Simulation summary

Sr2HfSnO6 (P4/mmm, No. 123), under 8 GPa pressure | PET-OMAD-S (machine-learned potential) | average volume per atom 13 Å³/atom
Ga5P2As3 (R3m, No. 160) | SevenNet-0 (machine-learned potential) | average volume per atom 23 Å³/atom
Pb4C3Ge (P3m1, No. 156) | rev-vdW-DF2 | average volume per atom 22 Å³/atom
TiNbCo4 (F-43m, No. 216), (111) in-plane biaxial strain of +2.4% | MACE-MPA-0 (machine-learned potential) | average volume per atom 13 Å³/atom
elemental iron (I4/mmm, No. 139), (110) in-plane biaxial strain of -1.2% | PBE | average volume per atom 11 Å³/atom; vs expt.: unstrained Fe (Im-3m): volume 11.70 Å³/atom (8 K, diffraction)
Pd6GeSi2 (P-6) | PBE | average volume per atom 15 Å³/atom
SnSi4Ge5 (Imm2, No. 44) | SCAN | average volume per atom 23 Å³/atom
2H-gallium monoarsenide, -0.75% strain applied along the [0001] axis | MACE-MPA-0+D3(BJ) (machine-learned potential) | average volume per atom 23 Å³/atom; vs expt.: unstrained GaAs (F-43m): volume 22.59 Å³/atom (diffraction)